Measurements on BN (cubic, F-43m) find an electron affinity of -0.3 eV.
Q: What does HSE06@PBE give for a freestanding sheet of boron nitride [P$\bar{6}$m2] (1 layer thick)?
A: The electron affinity χ is 0.99 eV.

Q: What does DFT-PBE give for a thin (10$\bar{1}$0)-oriented layer of magnesium telluride (thickness ~12 Å, S replacing the outermost Te atoms)?
A: The electron affinity χ is 3.38 eV.

When ZnO (P63mc) is measured, the electron affinity is 4.2 eV (approximate value).
Task: estimate the r2SCAN+D3(BJ) result for the (110) surface of ZnO [P42/mnm] (5.9 Å film).
Answer: electron affinity χ 4.64 eV

Task: estimate the DFT-PBEsol result for the MgZn$_4$S$_5$ (100) surface [Imm2] (slab thickness = 5.7 Å).
Answer: electron affinity χ 3.51 eV

Task: estimate the PBEsol+D3(BJ) result for a thin (010)-oriented layer of calcium fluoride (thickness ≈ 7 Å).
Answer: electron affinity χ 1.21 eV

Q: What does RPBE give for the β-tin(IV) nitride (0001) surface (slab thickness = 3.4 Å)?
A: The electron affinity χ is 4.36 eV.

Measurements on AlN (P63mc) find an electron affinity of 1.9 eV.
Q: What does DFT-PBE give for the layered hexagonal aluminum nitride (0001) surface [P6$_3$/mmc] (slab thickness = 10.5 Å)?
A: The electron affinity χ is 2.06 eV.

Experimentally, GeS (Pnma) has an electron affinity of 4.11 eV (photoemission ionisation energy minus band gap).
Q: What does rev-vdW-DF2 give for a sheet of orthorhombic GeS [Pnma] (3 layers)?
A: The electron affinity χ is 3.75 eV.

Task: estimate the PBEsol+D3 result for the ilmenite potassium metaantimonate (10$\bar{1}$1) surface (slab thickness = 9.1 Å).
Answer: electron affinity χ 1.68 eV

Task: estimate the DFT-PBE result for the SnGe$_3$ (11$\bar{2}$0) surface [P3m1] (H-terminated 8.3 Å slab).
Answer: electron affinity χ 3.47 eV

Task: estimate the DFT-PBE result for the zinc silicon nitride (11$\bar{2}$0) surface [R3m] (slab thickness = 7.7 Å).
Answer: electron affinity χ 4.28 eV

Task: estimate the HSE06@PBE result for the MgZnS$_2$ (11$\bar{2}$0) surface [R3m] (slab thickness = 7.8 Å).
Answer: electron affinity χ 3.05 eV

Q: What does DFT-PBEsol give for the GeSi$_3$ (100) surface [Pmn2$_1$] (H-terminated 3.9 Å slab)?
A: The electron affinity χ is 2.99 eV.

Q: What does HSE06@PBE give for the (010) surface of GeSiO4 [Cmmm] (6.1 Å film)?
A: The electron affinity χ is 5.11 eV.

In the lab, InN (P63mc) shows an electron affinity of 5.8 eV.
Task: estimate the DFT-HSE06 result for the (11-20) surface of wurtzite InN [P63mc] (10.6 Å film).
Answer: electron affinity χ 4.74 eV

Task: estimate the DFT-HSE06 result for the LaYSc$_2$O$_6$ (010) surface [Cm] (slab thickness = 6.9 Å).
Answer: electron affinity χ 1.50 eV

Task: estimate the DFT-PBEsol result for a thin (11$\bar{2}$0)-oriented layer of sodium yttrium fluoride (approx. thickness: 8 Å, orientation: {110} (parent cubic basis), substitution: Sc for outermost Y).
Answer: electron affinity χ 1.62 eV

Task: estimate the DFT-r2SCAN result for a freestanding sheet of InGaSeTe [Cm] (thickness of 2 layers) (remark: doubtful).
Answer: electron affinity χ 4.14 eV

Task: estimate the DFT-PBE result for a freestanding sheet of Hf$_3$ZrS$_{12}$.
Answer: electron affinity χ 4.86 eV

Task: estimate the DFT-r2SCAN result for the (100) surface of SnGeSi [Ima2] (8.2 Å film, hydrogen-capped).
Answer: electron affinity χ 3.49 eV

Q: What does r2SCAN+D3(BJ) give for a freestanding sheet of In$_2$SeS [P6$_3$mc] (1 layer thick) (remark: doubtful)?
A: The electron affinity χ is 4.27 eV.

Task: estimate the DFT-PBEsol result for the HgCdSTe (11$\bar{2}$0) surface [R3m] (slab thickness = 8.7 Å).
Answer: electron affinity χ 4.24 eV

Q: What does DFT-r2SCAN give for a freestanding sheet of ZrPtS$_2$Se$_2$ [Pm] (thickness of 2 layers) (remark: doubtful)?
A: The electron affinity χ is 4.80 eV.

Q: What does DFT (LDA) give for a freestanding sheet of ScVAs$_2$Br$_2$ [Pm] (thickness of 2 layers) (remark: doubtful)?
A: The electron affinity χ is 5.20 eV.